## potassium hexafluorobismuthate (Ia3̄), Cs_K, 1 in 4
PBE results
lattice parameter a: 10.86 Å
average nearest-neighbor distance at the 6-coordinate dopant site: 2.986 Å
relative change in volume per atom: 5.512 %

## Zn₅HgSe₂Te₄ (P3m1), Sb_Te (site 3 of 4), 8.33% Sb
PBE results
lattice parameter a: 4.277 Å
unit cell dimension c: 21.46 Å
average nearest-neighbor distance at the 4-coordinate dopant site: 2.612 Å
relative change in volume per atom: -0.648 %

## In₂GaTe₄ (P3m1)
PBE+D3(BJ) results
lattice parameter a: 4.321 Å
unit cell dimension c: 14.30 Å
mass density: 5.813 g cm⁻³
avg. NN distance rNN: 2.781 Å
mean layer spacing: 14.30 Å

## MoSi4C5 (R3m)
PBEsol results
lattice parameter a: 3.087 Å
unit cell dimension c: 39.27 Å

## C16 Al₂Cu
PBE results
remark: doubtful: the k-mesh, or the interpolation on it, may be too coarse
lattice parameter a: 6.080 Å
unit cell dimension c: 4.839 Å
shortest interatomic distance: 2.420 Å
expt.: a = 6.054, c = 4.894 Å (θ, tetragonal)

## hafnium disulfide, Cl_S in a sheet, 1 in 24
PBE results
lattice parameter a: 3.634 Å
thickness excluding van der Waals radii: 2.986 Å
average nearest-neighbor distance at the 3-coordinate dopant site: 2.709 Å
areal strain based on area per atom: -0.478 %

## CaGa (Cmcm)
PBEsol results
lattice parameter a: 3.946 Å
lattice parameter b: 11.47 Å
unit cell dimension c: 4.383 Å
expt.: a = 4.193, b = 11.447, c = 4.385 Å (diffraction, on the paper's own axes)

## In₂Ga₃AlN₆ (P1), Cd_In (site 1 of 2), 1 in 4
PBEsol results
lattice parameter a: 3.241 Å
lattice parameter b: 5.283 Å
unit cell dimension c: 8.874 Å
average nearest-neighbor distance at the 4-coordinate dopant site: 2.194 Å
relative change in volume per atom: 0.088 %

## InAl2Sb3 (P3m1)
PBE results
lattice parameter a: 4.499 Å
unit cell dimension c: 11.02 Å
mass density: 4.590 g cm⁻³
avg. NN distance rNN: 2.720 Å
shortest interatomic distance: 2.686 Å

## MgGa₂GeN₄ (Pmm2), under +2% of biaxial strain in the (001) plane (on the ordered crystal's own axes)
PBEsol results
lattice parameter a: 3.248 Å
lattice parameter b: 6.614 Å
unit cell dimension c: 4.399 Å

## SnSi4C5 (R3m)
PBE results
lattice parameter a: 3.193 Å
unit cell dimension c: 39.43 Å

## Mg2CdZnO4 (P4/mmm)
PBE results
lattice parameter a: 4.455 Å
unit cell dimension c: 4.455 Å